Calculated properties

Calculations on tetragonal Mn2Ni12InGa in I4/mmm, no. 139 with r2SCAN yield a density of states within about 0.4 eV of the Fermi level of 0.662 states/eV per atom, a spin polarisation near the Fermi level of -37.98 %, a largest spin moment on one atom of 3.619 μB and an energy of mixing from MnNi6Ga and MnNi6In in the P4/mmm structure of 7.914 meV/atom.
Calculations on yttrium incorporated on the titanium sublattice in cubic TiRh3 in Pm-3m, no. 221 (25% Y substitution) with r2SCAN yield a density of states within about 0.4 eV of the Fermi level of 0.864 states/eV per atom.
Calculations on tetragonal Ag12InSn3 in P4/mmm, no. 123 with AM05 yield a density of states within about 0.4 eV of the Fermi level of 0.327 states/eV per atom.
With PBEsol, we obtain for orthorhombic triiron aluminide in Immm, no. 71 a density of states within about 0.4 eV of the Fermi level of 1.052 states/eV per atom, a shear modulus (Hill average) of 85.85 GPa, a Young's modulus (Hill average) of 223.2 GPa, a largest spin moment on one atom of 2.351 μB, a Poisson's ratio (Hill average) of 0.300 and a longitudinal speed of sound in a polycrystal of 6.495 km/s. In experiments on Fe3Al (Fm-3m), the Young's modulus is 140 GPa and the ordered moment is 2.14 μB (for Fe, Fe I site).
With r2SCAN, we obtain for Al12Co2Ni in C2/m a density of states within about 0.4 eV of the Fermi level of 0.371 states/eV per atom.
With HSE06, we obtain for a neutral C interstitial in HfRuGa5 in P4/mmm (28-atom cell) a density of states within about 0.4 eV of the Fermi level of 0.287 states/eV per atom.
With v2-sregTM, we obtain for nickel incorporated on the rhodium sublattice (13-fold site) in monoclinic Mg5Rh6P in C2/m, no. 12 (substitution level 1/12) a density of states within about 0.4 eV of the Fermi level of 0.333 states/eV per atom.
Calculations on Mn substituting for Ru in LaRuIrB2 in I-4m2 (20% Mn) with rev-vdW-DF2 yield a density of states within about 0.4 eV of the Fermi level of 0.483 states/eV per atom.
With r2SCAN+SOC, we obtain for Ta substituting for Sc (10-fold site) in Sc3FeSi3 in C2/m (1 in 18) a density of states within about 0.4 eV of the Fermi level of 0.571 states/eV per atom.
Calculations on rhombohedral In5Bi in R32, no. 155 with HSE06 yield a density of states within about 0.4 eV of the Fermi level of 0.409 states/eV per atom.
With r2SCAN+rVV10, we obtain for lead incorporated on the indium sublattice in trigonal Pd2InS3 in P-3m1, no. 164 (substitution level 1/6) a density of states within about 0.4 eV of the Fermi level of 0.440 states/eV per atom.
With r2SCAN, we obtain for Ta3Nb3W in Cm a density of states within about 0.4 eV of the Fermi level of 1.158 states/eV per atom and an energy of mixing from Ta6W and Nb6W in the C2/m structure of 6.309 meV/atom.
With HSE06, we obtain for monoclinic Ti5Mo3C2N2 in C2, no. 5 a density of states within about 0.4 eV of the Fermi level of 0.436 states/eV per atom.
Calculations on rhombohedral Pd3SbO8 in R-3m, no. 166 with LDA yield a density of states within about 0.4 eV of the Fermi level of 0.503 states/eV per atom.
With HSE06, we obtain for Cd substituting for Au in Ca2Pd3AuSi4 in P-4m2 (1 in 4) a density of states within about 0.4 eV of the Fermi level of 0.361 states/eV per atom.
With PBEsol, we obtain for tetragonal RuCo2NiAl4 in P4/mmm, no. 123 a density of states within about 0.4 eV of the Fermi level of 0.483 states/eV per atom, a spin polarisation near the Fermi level of 0.09 % and a largest spin moment on one atom of 0.036 μB.
Calculations on monoclinic La4RuZn2 in C2/m, no. 12 with HSE06 yield a density of states within about 0.4 eV of the Fermi level of 0.688 states/eV per atom.
With r2SCAN, we obtain for silicon incorporated on the gallium sublattice in orthorhombic In3GaN2As2 in Amm2, no. 38 (substitution level 1/4) a density of states within about 0.4 eV of the Fermi level of 0.096 states/eV per atom.
Calculations on scandium incorporated on the titanium sublattice in tetragonal TiNbGe in P4/nmm, no. 129 (substitution level 1/8) with r2SCAN yield a density of states within about 0.4 eV of the Fermi level of 0.661 states/eV per atom.
With PBEsol, we obtain for Zr substituting for Al in AlB2 in P6/mmm (1 in 18) a density of states within about 0.4 eV of the Fermi level of 0.115 states/eV per atom.
With MS-PBEl, we obtain for a neutral vanadium-on-selenium antisite defect in monoclinic V5Se2S2 in C2/m, no. 12 (supercell of 27 atoms) a density of states within about 0.4 eV of the Fermi level of 0.651 states/eV per atom.
With TM, we obtain for LaAuCu2 in Cmcm a density of states within about 0.4 eV of the Fermi level of 0.546 states/eV per atom.
Calculations on MgV2O4 in I41/amd with r2SCAN+D3(BJ)-ATM (remark: not the ground state) yield a density of states within about 0.4 eV of the Fermi level of 0.511 states/eV per atom, a spin polarisation near the Fermi level of 99.44 % and a largest spin moment on one atom of 1.644 μB. In experiments on MgV2O4 (I41/amd), the ordered moment is 0.7 μB (for V, neutron diffraction).
Calculations on Cu substituting for Ni (12-fold site) in LaZrNi8B2 in P6/mmm (1 in 24) with r2SCAN+SOC yield a density of states within about 0.4 eV of the Fermi level of 0.588 states/eV per atom.
Calculations on a neutral copper-on-niobium antisite defect (next to 1 Cu and 13 Nb) in tetragonal Nb3Cu in P4/nmm, no. 129 (supercell of 32 atoms) with r2SCAN+SOC yield a density of states within about 0.4 eV of the Fermi level of 0.789 states/eV per atom.
With HSE06, we obtain for titanium incorporated on the tin sublattice in cubic IrSn2 in Fm-3m, no. 225 (substitution level 1/16) a density of states within about 0.4 eV of the Fermi level of 0.353 states/eV per atom.
With r2SCAN+SOC, we obtain for a neutral hafnium vacancy defect in cubic ScHfAl4 in F-43m, no. 216 (supercell of 48 atoms) a density of states within about 0.4 eV of the Fermi level of 0.406 states/eV per atom.
With PBEsol, we obtain for lead incorporated on the copper sublattice (6-fold site) in rhombohedral BaCu4P2 in R-3m, no. 166 (substitution level 1/16) a density of states within about 0.4 eV of the Fermi level of 0.262 states/eV per atom.
With vdW-DF, we obtain for tin incorporated on the indium sublattice in hexagonal Mg4Pt2InAl in P-6m2, no. 187 (substitution level 1/4) (remark: doubtful) a density of states within about 0.4 eV of the Fermi level of 0.260 states/eV per atom.
Calculations on As substituting for Nb in Nb3Te in Pm-3n (8.33% As) with LDA yield a density of states within about 0.4 eV of the Fermi level of 0.630 states/eV per atom.
With HSE06, we obtain for Si substituting for Ge (site 7 of 9) in Sn5Ge9 in Imm2 (1 in 18) a density of states within about 0.4 eV of the Fermi level of 0.048 states/eV per atom.
With PBEsol, we obtain for Ti substituting for Fe in CoFe in P-6m2 (1 in 18) (remark: doubtful: it relaxed to a cell whose proportions differ from the given one's by over 8%) a density of states within about 0.4 eV of the Fermi level of 1.531 states/eV per atom, a spin polarisation near the Fermi level of 14.31 %, a net spin moment of the cell of 18.86 μB and a largest spin moment on one atom of 1.812 μB.